First-principles data

## Ge₂ClF₃ [No. 198]
r2SCAN meta-GGA results
volume: 17.9 Å³ per atom

## Ba₃GeI₂ [No. 12]
r2SCAN meta-GGA results
volume: 44.8 Å³ per atom
measured: Ba3GeI2 (Fddd): volume 43.70 Å³/atom (diffraction)